compound & symmetry & case & functional & remark & result & experiment \\
\hline
Cs$_{3}$F$_{9}$Fe$_{2}$ & P6$_{3}$/mmc, no. 194 & - & r²SCAN+U & the magnetic order is undecided & max. atomic moment 3.99 Bohr magnetons; saturation magnetization 0.00 T; magnetic energy difference ΔE = E$_{other}$ − E$_{FM}$ (lowest-energy other order) 0.0 meV per magnetic atom & - \\
FeSiZr & Pnma, no. 62 & - & the RPA on formation and cohesion (on r²SCAN's orbitals) & from hcp Zr & RPA formation energy -0.695 eV atom⁻¹ & - \\
MgS & F$\bar{4}$3m, no. 216 & - & the RPA on formation and cohesion (on r²SCAN's orbitals) & - & RPA cohesive energy 3.77 eV atom⁻¹; RPA formation energy -1.718 eV atom⁻¹ & MgS (Fm-3m): cohesive energy = 739 kJ/mol, or 3.83 eV per atom (heats of formation), formation enthalpy = -346 kJ/mol (298.15 K) \\
Li5Zr3S8 & R-3m & - & the RPA on the bulk modulus (on r²SCAN's orbitals) & - & bulk modulus in the random-phase approximation 59 GPa & - \\
SnV2O7 & Pa-3 & - & r2SCAN & - & ΔH$_{f}$ -2.3 eV atom⁻¹ & - \\
Fe$_{7}$Nb$_{6}$ μ phase & - & - & r2SCAN & - & B$_{0}$ 175 GPa & - \\
Al$_{4}$O$_{7}$Sr & C2/c, no. 15 & - & r2SCAN & - & volume 13 Å³/atom & volume = 13.03 Å³/atom (diffraction) \\
scheelite-type MoO$_{4}$Sr & - & - & r2SCAN & - & ΔH$_{f}$ -2.8 eV atom⁻¹ & formation enthalpy = -1559 kJ/mol (tetragonal) \\
Ti3Ni4As4 & Pm & - & r2SCAN & - & ΔH$_{f}$ -0.8 eV atom⁻¹ & - \\
CuGeP$_{3}$Si & Cm, no. 8 & - & r2SCAN & - & shear modulus of elasticity 60.5 GPa; E 150 GPa & - \\
AlW$_{2}$ & P4$_{2}$/mnm, no. 136 & - & r2SCAN & - & total magnetic moment per atom 0.0 μ_B/atom & - \\
B$_{10}$MgTh$_{2}$ & Pbam, no. 55 & no spin & r2SCAN & - & ΔH$_{f}$ -0.5 eV atom⁻¹ & - \\
rhombohedral Bi2Te3 & R-3m & - & vdW-DF-cx & - & total magnetic moment per atom 0.0 μ_B/atom & - \\
Bi$_{2}$S$_{5}$Sn$_{2}$ & P$\bar{3}$m1, no. 164 & (0001) surface plane & r²SCAN+rVV10 & - & specific surface energy 0.1 J m⁻² & - \\
CaCo$_{2}$Si$_{2}$ & I4/mmm, no. 139 & - & PBEsol+DMFT at 600 K with a fixed double counting & - & spectral weight on magnetic ions normalised to the total at the poorer edge of the DMFT energy gap, assigned 0 if there is no gap or a broad band sets it 0.00 % & - \\
AgBiCa & P6$_{3}$mc, no. 186 & - & r²SCAN+rVV10 & - & ΔH$_{f}$ -0.7 eV atom⁻¹ & - \\